{"compound": "tetragonal OsGa3", "space_group": "P4_2/mnm", "measured": "formation enthalpy -110 kJ/mol (298 K, direct synthesis calorimetry)", "method": "r2SCAN+rVV10", "E_f [eV atom⁻¹]": -0.27}
{"compound": "dolomite-type barium titanium borate", "measured": "volume 11.92 Å³/atom (diffraction)", "method": "DFT (r2SCAN)", "V/N [A^3/atom]": 12.0}
{"compound": "orthorhombic Mg4NiIn(0 0 1)", "space_group": "Immm", "system": "no spin", "method": "DFT (r2SCAN)", "work function [eV]": 4.13}
{"compound": "tetragonal Sm2PbTe(0 0 1)", "space_group": "I4_1/amd", "method": "r2SCAN+rVV10", "surface energy per unit area [J m⁻²]": 0.73}
{"compound": "Nb4ZnSi", "space_group": "P4/mcc", "system": "(201) surface", "method": "DFT (r2SCAN)", "work function [eV]": 3.94}
{"compound": "hexagonal perovskite Ba5Nb4O15", "method": "Boltzmann equation in r2SCAN", "wave-like tunneling fraction of the lattice thermal conductivity at 300 K from the Boltzmann transport equation with r2SCAN [%]": 19.65, "κph anisotropy ratio (max/min, 300 K, r2SCAN-BTE)": 1.44, "300 K lattice thermal conductivity (LTC) in the lowest-κ direction from r2SCAN Boltzmann transport calculations [W/m·K]": 2.04, "average relative linewidth ⟨Γ/ω⟩ at 300 K from the r2SCAN phonon Boltzmann equation [%]": 2.77, "avg. lattice thermal conductivity (LTC) at 300 K with the r2SCAN meta-GGA [W/m·K]": 2.63}
{"compound": "Zr2S", "space_group": "Pnnm", "method": "G0W0@r2SCAN", "hot-electron lifetime at 2 eV (G0W0) [fs]": 6.9, "G0W0 electron inelastic mean free path at 2 eV [nm]": 1.8, "G0W0 electron inelastic mean free path at 5 eV [nm]": 0.3, "inelastic lifetime τ of 2 eV holes in the G0W0 approximation [fs]": 3.1, "G0W0 hole inelastic mean free path at 2 eV [nm]": 0.5}
{"compound": "monoclinic La2Ag3Zn", "space_group": "Cm", "method": "DFT (r2SCAN)", "magnetization M [μ_B/atom]": 0.00}
{"compound": "hexagonal Ti5Si3N", "space_group": "P6_3/mcm", "method": "DFT (r2SCAN)", "Fermi velocity (RMS average) [10⁵ m/s]": 2.82, "ωp,a [eV]": 2.28, "Drude plasma frequency for E ∥ b [eV]": 2.28, "c-axis plasma energy ħω_p [eV]": 3.07}
{"compound": "trigonal HgBi2(01-11)", "space_group": "P-3m1", "method": "r2SCAN+rVV10", "work function [eV]": 4.11}
{"compound": "AgHg2InTe4", "space_group": "I-42m", "method": "r2SCAN+rVV10", "phonon mean free path at which the normalized cumulative κL reaches 0.5 (BTE with r2SCAN, T = 300 K) [nm]": 15.2, "Γ_4ph/Γ_total of heat-carrying phonons at 300 K (r2SCAN, BTE) [%]": 42.1}
{"compound": "HfSiO4", "space_group": "I41/amd", "measured": "highest zone-centre phonon 1022 cm⁻¹ (powder, Raman spectroscopy)", "method": "hybrid DFT (HSE06)", "remark": "without LO-TO splitting", "ω_max(Γ) [1/cm]": 1030}
{"compound": "cubic PdSnS", "space_group": "P2_13", "method": "PBEsol, with HSE06's band energies", "relative contribution of acoustic phonons to the resistivity for conduction electrons, to the nearest 5 per cent [%]": 10, "electron momentum scattering time [fs]": 38, "best-axis electron mobility from a full-matrix-element calculation [cm²/(V s)]": 63, "absolute value of the Seebeck coefficient S at n = 10¹⁸ cm⁻³ (n-type, same model) [μV/K]": 570, "HSE06 electron DOS effective mass [mₑ]": 2.80, "magnitude of the thermoelectric power α for hole doping of 10¹⁸ cm⁻³ within that model [μV/K]": 480}
{"compound": "orthorhombic Nb2Pd3Se8", "space_group": "Pbam", "method": "r2SCAN+rVV10", "r2SCAN phonon thermal conductivity in the a direction at 300 K from Boltzmann transport theory [W/m·K]": 3.16, "BTE-calculated b-direction phonon thermal conductivity κph at 300 K in r2SCAN [W/m·K]": 2.52, "c-axis κ_lat at 300 K from first-principles Boltzmann transport (r²SCAN) [W/m·K]": 20.60, "phonon mean free path at which the normalized cumulative κL reaches 0.5 (BTE with r2SCAN, T = 300 K) [nm]": 81.8, "isotopically pure average lattice thermal conductivity at 300 K (r2SCAN, BTE) [W/m·K]": 9.07, "Γ_4ph/Γ_total of heat-carrying phonons at 300 K (r2SCAN, BTE) [%]": 6.5}
{"compound": "U2Co3Si", "space_group": "P63/mmc", "method": "DFT (r2SCAN)", "V/N [A^3/atom]": 14.1}
{"compound": "monoclinic KZr5S8", "space_group": "C2/m", "method": "DFT (r2SCAN)", "calculated density [g/cm^3]": 4.03, "ΔE vs. competing phases [meV/atom]": 34, "atomization energy per atom [eV atom⁻¹]": 5.61, "electronic DOS g(EF) [per eV per atom]": 0.44}